{"formula": "Er7DyFeTl3", "sg": "P63mc", "xc": "GGA-PBE", "atomic volume [Å^3/atom]": 26.8}
{"formula": "Co2Pd", "sg": "Immm, #71", "case": "+1.5% biaxial strain in the (001) plane", "xc": "GGA-PBEsol", "atomic volume [Å^3/atom]": 12.1}
{"formula": "CdZn2SSe2", "sg": "Cm", "xc": "GGA-PBE", "atomic volume [Å^3/atom]": 24.1}
{"formula": "CeTi2Sn2Sb", "sg": "P4mm, #99", "case": "on the lattice of CeTi2Ge2Sb", "xc": "GGA-PBE", "remark": "doubtful", "DOS within ~0.2 eV of E_F [states/eV per atom]": 1.763}
{"formula": "WMo3Se5Te3", "sg": "P3m1", "xc": "rev-vdW-DF2", "cell length a [Å]": 3.389, "c [Å]": 26.80, "theoretical density [g/cm^3]": 7.783, "mean nearest-neighbour distance [Å]": 2.595, "shortest Mo–neighbor distance in the first coordination shell [Å]": 2.548, "distance from molybdenum to the furthest atom in its first coordination sphere [Å]": 2.718}
{"formula": "Pb3SnF10", "sg": "Pmmm, #47", "xc": "PET-MAD-S 1.6 (machine-learned potential)", "remark": "without LO-TO splitting", "highest Γ-point phonon frequency [cm-1]": 491}
{"formula": "Ta2O5 (tantalum pentoxide)", "sg": "I4/mmm, #139", "xc": "BLYP", "atomic volume [Å^3/atom]": 19.5, "measured": "Ta2O5 (Pmmm): volume = 12.73 Å³/atom (diffraction)"}
{"formula": "Ga3NPAs", "sg": "P3m1", "case": "+1.2% biaxial strain in the (11-20) plane", "xc": "PET-OMat-S (machine-learned potential)", "E(ε) − E(0) [meV atom⁻¹]": 2.681, "average of the two in-plane principal stresses (tension taken as positive) [GPa]": 1.871}
{"formula": "As2Se3", "sg": "C2/m", "xc": "PBE+D3(BJ)", "shortest As–neighbor distance in the first coordination shell [Å]": 2.465, "distance from arsenic to the furthest atom in its first coordination sphere [Å]": 2.775}
{"formula": "SrPbPI", "case": "two-dimensional crystal", "xc": "PBEsol+D3", "frequency of the lowest Γ-point optical mode (negative values denote imaginary frequencies) [cm-1]": 50.63}
{"formula": "ZrTiO4 (zirconium titanate)", "sg": "Cmmm, #65", "case": "+3% uniaxial strain along [001], other dimensions held", "xc": "DFT-LDA", "E(ε) − E(0) [meV atom⁻¹]": 14.33, "tension-positive uniaxial stress [GPa]": 13.41}
{"formula": "LuVHg", "sg": "Fmm2, #42", "case": "-1% biaxial strain in the (010) plane", "xc": "vdW-DF-cx", "net magnetic moment μ [μB/atom]": 0.00}